Calculated properties

According to HSE06@PBE, a 2D sheet of HfZrSnS6 has a valence band maximum below the vacuum level of 7.23 eV.
At the rev-vdW-DF2 level, a 2D sheet of α-GeSe (Pnma) (1-layer slab) shows a valence band maximum below the vacuum level of 4.68 eV. As measured, GeSe (orthorhombic layered, Pnma) has an ionisation energy of 5.48 eV (XPS).